Computed values

Zr5Al2C3 [R-3m] was studied in PBEsol, where its lowest optical phonon frequency at Γ (imaginary shown as negative) equals 61.02 1/cm. Sr2IrVO6 [I4/m] was studied in PBE, where its volume per atom equals 12.0 Å³/atom. PdPt2NiSi2 [R-3m] was studied in LDA, where its volume per atom equals 14.5 Å³/atom. Ti2Sn3O10 [Cmmm] was studied in PBEsol, where its theoretical smallest direct gap equals 1.483 eV. Within PBEsol, PtAuIn4 [R-3m] ((0001) in-plane biaxial strain of +2.25%, no out-of-plane cell relaxation) is found to have an average nearest-neighbour interatomic distance of 2.789 Å, a shortest Pt–X distance (X in the first shell) of 2.746 Å and a distance from Pt to its farthest first-shell neighbor of 2.817 Å. Fe4Se3F5 [Cmcm] was studied in PBEsol (remark: not the ground state), where its D_calc equals 4.896 g/cc, its average nearest-neighbour interatomic distance equals 2.080 Å, its unit-cell edge length a equals 6.900 Å, its b-axis length equals 8.806 Å, its lattice parameter c equals 12.40 Å and its ⟨dNN⟩ (Se site, 3-fold coordination) equals 2.394 Å. Within PBE, MoTiN2 [P-6m2] is found to have a D_calc of 7.263 g/cc, an average nearest-neighbour interatomic distance of 2.147 Å, a unit-cell edge length a of 2.895 Å, a lattice parameter c of 5.411 Å and a ⟨dNN⟩ (Ti site, 6-fold coordination) of 2.157 Å. CrMnSTe [P3m1] was studied in PBEsol, where its N(E) within ~0.2 eV of EF equals 0.546 states/eV per atom, its average Fermi velocity equals 2.651 10⁵ m/s, its spin polarisation in the vicinity of the Fermi level equals -63.03 % and its maximum spin magnetic moment on a single atom equals 3.489 Bohr magnetons. Within PBE, a sheet of Mo2SSe3 (+2% uniaxial strain in its plane, at right angles to a shortest lattice vector, other dimensions held) is found to have a theoretical band gap Eg of 1.35 eV. KBiSn2O6 [P4/mmm] was studied in r²SCAN (remark: doubtful), where its hole effective mass mh* harmonically averaged over directions equals 1.626 mₑ. Within EAM (force field), Fe7Co [Im-3m] (+1% biaxial strain in the (001) plane) is found to have a volume per atom of 11.7 Å³/atom. Experiment gives unstrained MgSiO3 (Pbca) a volume of 10.42 Å³/atom (diffraction). LiNbO3-type MgSiO3 (-1.6% strain applied along the [1-100] axis) was studied in MACE-MPA-0 (machine-learned potential), where its volume per atom equals 8.6 Å³/atom.